Formula  Space group  Case  Functional  Remark  Calculated maximum gap around the Fermi energy [eV]  Calculated occupied-unoccupied gap [eV]  experimental value
AlFeBi2O6  No. 146  Sn_Bi center (site 2 of 2), 1 in 8  GGA-PBEsol  not the ground state  0.502  0.088  -
Sc3In5N8  No. 35  Zn_In center (site 3 of 4), 20% Zn  HSE  -  1.677  0.000  -
CdCl2  C2/m  Al substituting for Cd, 1 in 12  PBE+D3(BJ)  -  3.304  0.000  undoped CdCl2 (phase not stated): band gap = 6.7 eV (35 K, approximate, onset of interband transition above exciton peak, reflectance)
MgCdS2  No. 156  In_Cd center, 1 in 9  mBJ  -  3.019  0.000  -
Nb2YLaO8  No. 5  neutral O_i center, 24-atom cell  HSE06@PBE  -  5.229  5.229  -
Mo2SSe3  No. 156  under -0.75% of biaxial strain in the (0001) plane  HSE  -  1.204  1.204  -
Ga2TeSe  -  neutral Ga vacancy (site 2 of 6) in a sheet, 36-atom cell  revPBE  -  1.260  0.000  -
GeSiO4  Pmmm  Al substituting for Ge (site 2 of 2), 1 in 6  PBE+D3(BJ)  -  3.098  0.000  -
Sc2SeTe2  -  neutral V_Te center (6-fold site) in a sheet, 35-atom cell  HSE03  -  0.889  0.659  -
Ru4GeSi3  No. 146  -  PBE0  -  1.569  1.569  -
BiSbTe3  -  As_Te center (next to 2 Bi and 4 Sb) in a sheet, 8.33% As  GGA-PBE  doubtful: the moment doesn't fit the electron count, so bands are partly filled on this k-mesh  0.513  0.000  -
Mo2S2SeTe  No. 156  P_Te center, 1 in 4  HSE  -  0.652  0.000  -
GaAl3N4  P3m1  -  HSE06@PBE  -  4.736  4.736  Al0.75Ga0.25N (alloy, wurtzite, P63mc): band gap = 5.25 eV (film, 300 K, deep-UV photoluminescence)
LiNaGe2Si2N6  No. 8  C_N center (next to 2 Ge), 16.7% C  GGA-PBE  -  2.224  0.679  -
Zn6S2Se3Te  P3m1  -  r²SCAN  -  0.822  0.822  -
MnSe (manganese monoselenide)  No. 166  Ni_Mn center, 1 in 14  PBE+U  -  1.329  1.329  undoped MnSe (NaCl type, Fm-3m): band gap = 2.5 eV
GeSi2N4  No. 6  neutral V_N center (site 8 of 8), 28-atom cell  GGA-PBEsol  -  1.238  0.000  -
Ge2SSe  No. 31  under +2.4% of biaxial strain in the (010) plane (on the ordered crystal's own axes)  DFT-LDA  -  1.035  1.035  unstrained Ge2SSe (alloy, Pnma): band gap = 1.38 eV (polarised absorption and photoreflectance)
Al2CS  No. 160  N_C center, under -3.6% of biaxial strain in the (0001) plane (on the ordered crystal's own axes), 1 in 7  GGA-PBEsol  -  0.808  0.000  -
Al2GaSb3  No. 156  -  GGA-PBEsol  -  0.478  0.478  -
Cd2SeTe  P3m1  -  HSE  -  1.183  1.183  -
ZnMg2O3  No. 12  under -1% of biaxial strain in the (11-20) plane ({110} on the underlying cubic axes)  PBE0@PBE  -  5.795  5.795  -
K2TaNbO6  P4/mmm  neutral K vacancy, 30-atom cell  GGA-PBEsol  -  1.790  0.000  undoped KTa0.5Nb0.5O3 (alloy): band gap = 3.6 eV
Mo2WS4Se2  No. 156  -  rev-vdW-DF2  -  0.575  0.575  -